C4S3Cl4 in P-1 | r2SCAN+rVV10 shifted to the HSE06 gap | refractive index at 589 nm in a direction 13° from the a axis: 1.90 | refractive index at 589 nm nearly normal to the ab plane: 2.05 | principal refractive index at 589 nm (5° from b): 2.29
CaMgAgAu in F-43m | r²SCAN | unscreened plasma energy of the conduction electrons: 6.63 eV | lowest bulk plasmon energy: 7.41 eV | plasmonic quality factor −ε_1/ε_2 at 633 nm: 3.1 | opaque-surface solar absorptance α_sol: 16 % | visible light transmittance of a 10 nm film: 47 % | mean imaginary part of the interband dielectric function from 800 to 2500 nm: 37
GePt₈Zn₂ in C2/m | r²SCAN | real permittivity ε′ at 633 nm: -6.7 | Im(ε) at 633 nm: 25
CaGa₂MgPd₂ in P-3m1 | r²SCAN | cell volume per atom: 19.1 Å3/atom
AmFO in R-3m | r2SCAN shifted to the HSE06 gap | optical absorption edge at 1 μm⁻¹ (direct transitions only): 3.52 eV | theoretical absorption onset relative to the band gap: 0.00 eV | optical absorption edge at 10 μm⁻¹ (direct transitions only): 3.77 eV | direct absorption coefficient at 589 nm: 0.00 per μm | ideal solar cell efficiency η (thickness L = 0.5 μm, direct absorption): 1.2 %
AgAt₂Tl in I4/mcm | r2SCAN+rVV10 shifted to the HSE06 gap | theoretical absorption onset relative to the band gap: 0.39 eV | optical absorption edge at 10 μm⁻¹ (direct transitions only): 2.86 eV | direct absorption coefficient at 589 nm: 1.4 per μm | ideal solar cell efficiency η (thickness L = 0.5 μm, direct absorption): 17.5 %
AsCdPd₅ in P4/mmm | r²SCAN | stiffness coefficient c11: 204 GPa | stiffness coefficient c12: 139 GPa | stiffness coefficient c13: 123 GPa | stiffness coefficient c33: 210 GPa | stiffness coefficient c44: 57.6 GPa | stiffness coefficient c66: 74.6 GPa
GeLaNiSi in Cmcm | r²SCAN | magnitude of the Ni quadrupole coupling constant: 4.53 MHz | highest Ni NQR frequency: 2.28 MHz | zz component of the Ge electric-field-gradient tensor in its principal axis system: 7.93 ×10²¹ V/m² | EFG asymmetry (Ge): 0.86 | magnitude of the Ge quadrupole coupling constant: 37.6 MHz | highest Ge NQR frequency: 5.87 MHz
Bi₆GeTi₁₀ in P-31m | r²SCAN | 6s-projected electron count per Bi site in the occupied bands: 1.6 | occupied Bi 6s band center relative to the Fermi level: -12.14 eV | 6p-projected electron count per Bi site in the occupied bands: 3.7 | occupied Bi 6p band center relative to the Fermi level: -3.97 eV
CaF₆KZn in Imma | HSE06 | theoretical band gap E_g: 1.99 eV
Ag₂HgNpO₆ in P-1 | r²SCAN | hole effective mass at 17° from [1−1−1]: 1.8 m₀ | hole effective mass at 19° from the c axis: 2.5 m₀ | hole effective mass at 26° from [111]: 9.8 m₀
KBe2(BO3)F2 in R-3c | HSE06 | theoretical band gap E_g: 8.13 eV; vs expt.: KBe2(BO3)F2 (R32): optical gap = 8.45 eV (UV absorption edge)
AgCrSe2 in R3m | r²SCAN | ΔE_hull: 0.0 meV atom⁻¹ | crystal binding energy relative to isolated atoms: 3.43 eV per atom | ρ: 6.23 g cm⁻³
ThH2Se in Pmmn | r2SCAN shifted to the HSE06 gap | refractive index along the a axis at 589 nm: 3.12 | index of refraction along b at a wavelength of 589 nm: 3.13 | n (E ∥ c, λ = 589 nm): 3.33
Al₃Pt₂Y in C2/m | r²SCAN | theoretical electronic band gap E_g with SOC included: 0.00 eV
C₅H₂Cl₃N in P2₁/c | r2SCAN+rVV10 | ΔH_f: -0.07 eV per atom
FeNiY₂ in Amm2 | r²SCAN | average Bader volume of Y: 18.0 Å³ | average Bader volume of Fe: 24.7 Å³ | average Bader volume of Ni: 24.7 Å³
Al₁₀Ru₂Yb in Cmcm | r²SCAN | cell volume per atom: 16.0 Å3/atom
Au₈BaNi₄ in I4/mmm | r²SCAN | shortest Ni–Ni distance: 2.64 angstrom | Ni–Au nearest-neighbor distance: 2.66 angstrom | Ba–Au nearest-neighbor distance: 3.13 angstrom
Cd4Al6O12S in I-43m | r²SCAN | average Bader volume of Cd: 18.9 Å³ | average Bader volume of Al: 3.5 Å³ | average Bader volume of O: 18.0 Å³ | average Bader volume of S: 33.5 Å³
Co₃ErGa₂ in P6/mmm | r²SCAN | ΔH_f: -0.33 eV per atom
Zr4TaIn3 in I4/mmm | r²SCAN | 5p-projected electron count per In site in the occupied bands: 2.3 | occupied In 5p band center relative to the Fermi level: -2.47 eV
NiSe₄Sn in Imma | r²SCAN | opaque-surface solar absorptance α_sol: 60 % | visible light transmittance of a 10 nm film: 50 % | hyperbolic spectral bandwidth Δ(ħω): 0.00 eV | mean imaginary part of the interband dielectric function from 800 to 2500 nm: 13
Al₂Ca₃Cu₄ in C2/m | r²SCAN | mean atoms-in-molecules (AIM) charge on Ca: 1.35 e | mean atoms-in-molecules (AIM) charge on Cu: -1.30 e | mean atoms-in-molecules (AIM) charge on Al: 0.58 e
Rb3PmAc2Se6 in C2/m | r2SCAN+rVV10 | E(VB) − E(VB−1): 0.00 eV
InGa2 in Cmmm | r²SCAN | interband contribution to ε_2 at 3 eV: 5.1 | interband contribution to ε_2 at 5 eV: 1.1
V6Cr5Co in Immm | r²SCAN | theoretical band gap E_g: 0.00 eV
Ag₂GeSr₂ in C2/m | r²SCAN | ρ × λ (worst axis): 115 ×10⁻¹⁶ Ω m²
Ga₈La₃Pd₃ in Immm | r²SCAN | ΔH_f: -0.77 eV per atom
Ga₄MgY in Immm | r²SCAN | theoretical band gap E_g: 0.00 eV
Cl₉Cs₃Mn₂Zn in R3m | r2SCAN+U+rVV10 | ΔE_hull: 8 meV atom⁻¹ | ρ: 3.69 g cm⁻³
C₁₁H₁₀Cl₂N₂NiO in P-1 | r2SCAN+rVV10 | Ni magnetic moment: 1.56 μ_B